{"compound": "Pd4GeSi3", "space_group": "Pm", "method": "LAK", "remark": "doubtful: it includes the strain energy of another functional's geometry", "enthalpy of formation [eV atom⁻¹]": -0.29}
{"compound": "MoNbS₄", "space_group": "P6̄m2", "method": "PBE+D3(BJ)", "N(E) within ~0.2 eV of E_F [states/eV per atom]": 0.429}
{"compound": "Ga5AlAs6", "space_group": "Cm", "system": "+1% biaxial strain in the (001) plane", "method": "HSE06@PBE", "computed minimum direct band gap [eV]": 1.174}
{"compound": "Ba₂ScNbO₆", "space_group": "P4/mmm", "system": "(001) plane strained biaxially by -1%", "method": "optB88-vdW", "remark": "doubtful", "effective mass of electrons [m_e]": 0.44}
{"compound": "Zn3Al2Ge3N8", "space_group": "Cmm2", "system": "+2.25% biaxial strain in the (001) plane, other dimensions held", "method": "DFT-PBE", "N(E) within ~0.4 eV of E_F [states/eV per atom]": 0.027}
{"compound": "Y₃AsSe₃", "space_group": "R3m", "method": "WC", "computed energy band gap [eV]": 0.00}
{"compound": "Hg₂BeTe₃", "space_group": "P3m1", "method": "DFT-PBEsol", "B_0 [GPa]": 45}
{"compound": "Mn₂ZnS₃", "space_group": "C2/c", "method": "DFT-PBEsol", "remark": "not the ground state", "N(E) within ~0.4 eV of E_F [states/eV per atom]": 0.505, "spin polarisation in the vicinity of the Fermi level [%]": -20.91, "largest on-site spin moment [μ_B]": 3.848, "relative energy E_rel (reference: Immm ordering) [meV atom⁻¹]": -0.598}
{"compound": "LuTiO₃Cl", "space_group": "C2/m", "system": "(010) plane strained biaxially by +0.8%", "method": "DFT-PBE", "cell length a [angstrom]": 10.01, "b [angstrom]": 3.818, "c lattice constant [angstrom]": 9.697, "theoretical density [g/cm^3]": 5.710, "⟨d_NN⟩ [angstrom]": 2.081, "minimum first-shell distance around Lu [angstrom]": 2.136}
{"compound": "ordered InSb₀.₂₅P₀.₇₅", "space_group": "P4̄3m", "system": "(001) plane strained biaxially by +0.8%", "method": "GFN1-xTB (tight binding)", "frequency of the lowest Γ-point optical mode (negative values denote imaginary frequencies) [cm^-1]": 25.03}
{"compound": "Co₃Pt₂Pd₃", "space_group": "P4mm", "method": "PET-OMat-S (machine-learned potential)", "G_H [GPa]": 75.71, "Young's modulus E in the Hill approximation [GPa]": 198.0, "C11 [GPa]": 235.0, "C12 [GPa]": 145.7, "C13 [GPa]": 135.0, "C33 [GPa]": 241.3}
{"compound": "rutile GeO₂", "space_group": "P4₂/mnm", "system": "shear strain of +2.25% between the [100] and [001] directions", "method": "PET-OMat-S+D3(BJ) (machine-learned potential)", "energy difference ΔE with respect to the unstrained lattice [meV atom⁻¹]": 2.143, "shearing stress [GPa]": 3.141}
{"compound": "cubic LaAlO₃", "space_group": "Pm3̄m", "system": "ε_[111] = -4.5%, uniaxial", "lab value": "unstrained LaAlO3 (Pm-3m): volume = 11.08 Å³/atom (diffraction)", "method": "DFT-PBE", "atomic volume [Å³/atom]": 10.8}
{"compound": "InGa₅P₅As", "space_group": "P3m1", "system": "ε_[0001] = +1%, uniaxial", "method": "DFT-PBE", "energy difference ΔE with respect to the unstrained lattice [meV atom⁻¹]": 0.949, "stress along the uniaxial loading direction (positive for tension) [GPa]": 1.360}
{"compound": "Zr2Se3S", "space_group": "Cm", "system": "-0.5% biaxial strain in the (100) plane", "method": "PBE+D3(BJ)", "d_max from Zr to its first coordination shell [angstrom]": 2.693, "relative change in the (100) interplanar spacing [%]": 0.188}
{"compound": "δ-YH₂", "space_group": "Fm3̄m", "method": "PET-MAD-S 1.6 (machine-learned potential)", "frequency of the lowest Γ-point optical mode (negative values denote imaginary frequencies) [cm^-1]": 899.4}
{"compound": "CrTaC₂", "space_group": "R3̄m", "method": "DFT (LDA)", "N(E) within ~0.2 eV of E_F [states/eV per atom]": 0.694, "average v_F [10⁵ m/s]": 2.859, "spin polarisation in the vicinity of the Fermi level [%]": 33.25, "largest on-site spin moment [μ_B]": 1.445}
{"compound": "ZrSnS2Se2", "space_group": "P3m1", "system": "-1% uniaxial strain along [1-100]", "method": "DFT (LDA)", "remark": "doubtful: the gap is so narrow that the bands may be inverted", "direction-averaged hole mass m_h (harmonic mean) [m_e]": 0.274}
{"compound": "BaSrHf₂O₆", "space_group": "Imm2", "system": "pressurized to 20 GPa", "method": "DFT-r2SCAN", "computed energy band gap [eV]": 4.64}
{"compound": "bixbyite In2O3", "space_group": "Ia-3", "system": "-1% biaxial strain in the (001) plane", "method": "DFT-r2SCAN", "remark": "doubtful", "direction-averaged hole mass m_h (harmonic mean) [m_e]": 3.473}
{"compound": "Pb₆HgZnS₈", "space_group": "P2/m", "method": "DFT-PBE", "enthalpy of formation [eV atom⁻¹]": -0.46}
{"compound": "GeBi₂Se₂Te₂", "space_group": "I4̄m2", "method": "PET-OMat-S (machine-learned potential)", "frequency of the lowest Γ-point optical mode (negative values denote imaginary frequencies) [cm^-1]": -121.1}
{"compound": "CuGaAl", "space_group": "F4̄3m", "method": "SevenNet-l3i5 (machine-learned potential)", "G_H [GPa]": 23.86, "Young's modulus E in the Hill approximation [GPa]": 65.76, "C11 [GPa]": 116.0, "C12 [GPa]": 76.61, "C44 [GPa]": 27.11, "Poisson's ratio (Hill)": 0.378}
{"compound": "ordered In₀.₈Ga₀.₂Sb", "space_group": "Cm", "system": "(001) plane strained biaxially by -2.4%", "lab value": "unstrained In0.8Ga0.2Sb (alloy, F-43m): band gap = 0.23 eV (polycrystal, 300 K, electrical and optical)", "method": "DFT (LDA)", "computed energy band gap [eV]": 0.00}